Compound & Symmetry & Case & Method & Remark & Result & experiment \\
\hline
Ti₅Mn₄Cu & P4/mmm & - & MACE-MPA-0 (machine-learned potential) & - & elastic stiffness constant C44 51.12 GPa; Poisson's ratio from the Hill-averaged bulk and shear moduli 0.324; longitudinal wave velocity of the polycrystalline aggregate 5.888 km/s; polycrystalline transverse sound velocity 3.005 km/s; θD from elastic constants 421.7 K & - \\
ordered In₀.₅Al₀.₅P & P3m1 & - & PET-OMat-S (machine-learned potential) & - & average volume per atom 23.5 Å3/atom & - \\
Cs₂PoI₆ & Fm-3m & +3% biaxial strain in the (110) plane & PET-MAD-S 1.6 (machine-learned potential) & - & average volume per atom 49.5 Å3/atom & unstrained Cs2PoI6 (Fm-3m): volume = 45.52 Å³/atom (diffraction) \\
cubic double perovskite Ba₂ZnUO₆ & - & - & DFT-PBEsol & - & ΔHf -2.82 eV/atom & - \\
TaW₃ & Immm & - & LAK & doubtful: it includes the strain energy of another functional's geometry & ΔHf -0.07 eV/atom & - \\
AuRhS₂ & P2/c & - & DFT-PBEsol & - & bulk elastic modulus 122 GPa & - \\
γ-Bi₂Sn₂O₇ & - & - & r²SCANh & - & calculated Eg 3.81 eV & Bi2Sn2O7 (phase not stated): optical gap = 2.79 eV (powder, direct-transition Tauc plot, UV-vis diffuse reflectance) \\
KSrSb & P4/nmm & - & DFT-r2SCAN & - & median optical excitation energy 3.570 eV & - \\
CsHI2 & I4/mcm & -0.5% uniaxial strain along [100] & r²SCAN+SOC & - & electron effective mass 0.68 mₑ & - \\
Nb₈CuNi₃ & C2/m & - & DFT-PBEsol & - & frequency of the lowest Γ-point optical mode (negative values denote imaginary frequencies) 103.7 cm-1 & - \\
La₆GeTe₃S₂ & C2/m & -1.2% uniaxial strain along [010] & r²SCAN+SOC & - & D(E) averaged from about 0.4 eV below to about 0.4 eV above EF 0.455 states/eV per atom & - \\
Sc₂Se₃ & Pnma & - & r²SCAN+rVV10 & - & average volume per atom 21.1 Å3/atom & - \\